Computed values

Q: What does HSE give for rhombohedral ordered PbS0.8Te0.2 (R-3m, rhombohedral) (biaxial ε∥ = -2%, (11-20) plane)?
A: The computed lowest direct bandgap is 0.754 eV, the strain energy per atom is 7.388 meV atom⁻¹ and the direction-averaged in-plane stress σip (positive for tension) is -2.176 GPa.

Q: What does GAM give for tetragonal AgInTe2 (I-42m, tetragonal)?
A: The computed lowest direct bandgap is 0.861 eV.
Experimentally, AgInTe2 (I-42d) has a smallest direct gap of 1.12 eV (300 K, absorption).

Q: What does HSE give for monoclinic Cd2Sn3O8 (C2/m, monoclinic) (at p = 1.5 GPa)?
A: The computed lowest direct bandgap is 2.994 eV.

Q: What does HSE give for SrHfO3 (R-3c) (on the lattice of SrTiO3)?
A: The computed lowest direct bandgap is 6.154 eV.
Experiment gives SrHfO3 (Pnma) a band gap of 6.1 eV (film, spectroscopic ellipsometry).

Q: What does LC-ωPBE give for orthorhombic Bi2GeO5 (Cmc21, orthorhombic)?
A: The computed lowest direct bandgap is 8.824 eV.
In the lab, Bi2GeO5 (orthorhombic, Cmc21) shows an optical gap of 3.35 eV (powder, nanostructure, from absorption edge near 370 nm, nanosheet microflowers, UV-vis diffuse reflectance).

Q: What does GGA-PBEsol give for monoclinic Mg5HgO6 (P2/m, monoclinic)?
A: The computed lowest direct bandgap is 1.596 eV.

Q: What does GW (G0W0 from r2SCAN) give for rhombohedral GaBP2 (R3m, rhombohedral) (+3% biaxial strain in (0001), no Poisson relaxation)?
A: The computed lowest direct bandgap is 1.843 eV.

Task: estimate the WC result for tetragonal NaBeSb (P4/nmm, tetragonal).
Answer: computed lowest direct bandgap 0.586 eV

Task: estimate the r²SCAN result for monoclinic CaZrGeO5 (C2/c, monoclinic) (biaxial ε∥ = -0.8%, (001) plane).
Answer: computed lowest direct bandgap 4.592 eV

Q: What does rVV10 give for LiHgBr3 (C2/m) (+0.5% biaxial strain in the (001) plane)?
A: The computed lowest direct bandgap is 1.477 eV.

Q: What does r2SCANh give for monoclinic PbCd3S4 (Cm, monoclinic) (biaxial ε∥ = +3%, (100) plane)?
A: The computed lowest direct bandgap is 2.640 eV.

Q: What does M06-SX give for rhombohedral B2PSb (R3m, rhombohedral) (uniaxially strained by +1% along [11-20])?
A: The computed lowest direct bandgap is 1.659 eV.

Task: estimate the ωB97X result for double perovskite Sr2AlTaO6 (Fm-3m, cubic) (uniaxially strained by +2.4% along [001]).
Answer: computed lowest direct bandgap 10.31 eV, strain energy per atom 4.253 meV atom⁻¹ and uniaxial stress (tension positive) 4.765 GPa

Q: What does DD-RSH-CAM give for wolframite-type MgMoO4 (at p = 6 GPa)?
A: The computed lowest direct bandgap is 5.138 eV.
In the lab, MgMoO4 (C2/m) shows an optical gap of 4.97 eV (the energy at which the edge's Urbach tails converge, from 100 to 500 K, by optical absorption, on a single crystal).

Task: estimate the evGW@r2SCAN result for BaSr5Si2O10 (Fmm2) (-1.2% biaxial strain in the (001) plane).
Answer: computed lowest direct bandgap 6.151 eV

Task: estimate the rVV10 result for trigonal HgB2C8N8 (P-3m1, trigonal).
Answer: computed lowest direct bandgap 4.500 eV

Task: estimate the TASK result for monoclinic K2SrCd2S4 (C2/m, monoclinic) (constrained to the K2SrZn2S4 lattice).
Answer: computed lowest direct bandgap 3.333 eV

Task: estimate the DD-RSH-CAM result for orthorhombic Rb2PtSe2 (Immm, orthorhombic) (constrained to the Rb2PtS2 lattice).
Answer: computed lowest direct bandgap 3.369 eV

Q: What does GGA-PBEsol give for CsRb2Ir3S6 (Cm)?
A: The computed lowest direct bandgap is 1.339 eV.

Q: What does HSE give for SrBi2S6 (P-31m)?
A: The computed lowest direct bandgap is 0.892 eV.

Q: What does r²SCAN give for KTlS (P3m1)?
A: The computed lowest direct bandgap is 1.992 eV.

Q: What does HSE give for tetragonal ZnHfN2 (I-42d, tetragonal) (biaxial ε∥ = +2.4%, (001) plane)?
A: The computed lowest direct bandgap is 3.912 eV.

Q: What does LDA (VWN) give for tetragonal Ag4IClBr2 (I-4, tetragonal)?
A: The computed lowest direct bandgap is 0.837 eV.

Task: estimate the N12-SX result for rhombohedral ordered BaS0.5Se0.5 (R-3m, rhombohedral) (uniaxially strained by -2.4% along [0001]).
Answer: computed lowest direct bandgap 3.212 eV